According to HSE06, full-Heusler GaMnCo2 (remark: doubtful) has a volume per atom of 13.5 Å³ per atom. According to HSE06, Cs2H2S (space group I4/mmm) has a calculated band gap of 3.45 eV. According to GGA-PBEsol, La2MgSiO6 (space group I4/m) (ε_biax = +1.2% in the (001) plane) has a calculated min. direct gap of 3.727 eV. At the PET-OMAD-S (machine-learned potential) level, Ba3Mg5Ge4 (space group P-43m) shows a Γ-point frequency of the computational cell's topmost phonon branch of 212.5 cm-1. At the r²SCAN level, alpha-VBiPbO5 ([001] axis strained uniaxially by -1%) shows a volume per atom of 16.2 Å³ per atom. According to GW (G0W0 from HSE06), AuBS2 (space group P2_1) (with the lattice vectors of AgBS2) has a calculated min. direct gap of 1.827 eV. At the HSE06 level, NiMo2Si2 (space group P4/mbm) shows a volume per atom of 13.1 Å³ per atom. According to LDA, CuAuMg4 (space group I422) (remark: without LO-TO splitting) has a highest optical phonon frequency at Γ of 298 cm-1. At the HSE06 level, HgCu2Sr2O2Se2 (space group I4/mmm) shows a volume per atom of 18.9 Å³ per atom. At the MACE-MPA-0 (machine-learned potential) level, Ca3BeN2O (space group P4/mmm) shows a B_0 of 95 GPa. At the r²SCAN level, SnNi (space group P6_3/mmc) shows a min. optical phonon freq. at Γ (imag. as negative) of 135.4 cm-1. According to LDA, lithium niobite (NbLiO2) (ε_biax = +2.4% in the (11-20) plane) has a volume per atom of 9.6 Å³ per atom. Measurements on unstrained NbLiO2 (P63/mmc) find a volume of 9.66 Å³/atom (diffraction). At the HSE06 level, KSbF6 (space group Fm-3m) shows a volume per atom of 23.6 Å³ per atom. According to GGA-PBEsol, AlNi6Zr (space group P4/mmm) (pressure: 8 GPa) has a DOS near E_F (about ±0.2 eV) of 0.712 states/eV per atom. According to r²SCAN, Bi2AuGa (space group R3m) (remark: without LO-TO splitting) has a highest optical phonon frequency at Γ of 173 cm-1. At the r²SCAN level, Ti3VC2Sn2 (space group P3m1) shows a heat of formation of -0.72 eV per atom. At the r²SCAN level, NbAlPb2O6 (space group Fm-3m) (sheared by +2.4% between the [001] and [110] axes) (remark: without LO-TO splitting) shows a highest optical phonon frequency at Γ of 814 cm-1. At the r²SCAN level, Al4N2PSb (space group Cm) shows a heat of formation of -0.49 eV per atom. At the r²SCAN level, InLuSe2 (space group Amm2) shows an arithmetic mean of the Voigt and Reuss shear moduli of 31.28 GPa, an E_Hill of 78.42 GPa, a Poisson's ratio (Hill) of 0.254, a longitudinal wave velocity of the polycrystalline aggregate of 3.472 km/s, a polycrystalline transverse sound velocity of 1.995 km/s and an elastic Debye temperature θ_D of 229.8 K. At the rVV10 level, Zr2SiAsTe2 (space group P-4m2) (with the lattice vectors of Zr2GeAsTe2) shows a min. optical phonon freq. at Γ (imag. as negative) of 85.09 cm-1. At the LDA level, TaNiSi (space group F-43m) (+2% biaxial strain in the (001) plane) shows a DOS near E_F (about ±0.2 eV) of 0.744 states/eV per atom, an average Fermi velocity of 3.782 10⁵ m/s, an E_strained − E_unstrained of 10.94 meV/atom and an average in-plane stress (tensile positive) of 6.007 GPa. At the PET-MAD-S 1.6 (machine-learned potential) level, Zn2Mg3Se2Te3 (space group R3m) ((10-10) biaxial strain, ε_∥ = +3%, ε_⊥ = 0) shows an E_strained − E_unstrained of 15.60 meV/atom and an average in-plane stress (tensile positive) of 2.711 GPa. According to vdW-DF2, Ba2OsBiO6 (space group R-3) (at 6 GPa) (remark: not the ground state) has a volume per atom of 16.1 Å³ per atom. According to SCAN, Au6PdZn (space group I4/mmm) (remark: doubtful: it includes the strain energy of another functional's geometry) has a heat of formation of -0.14 eV per atom.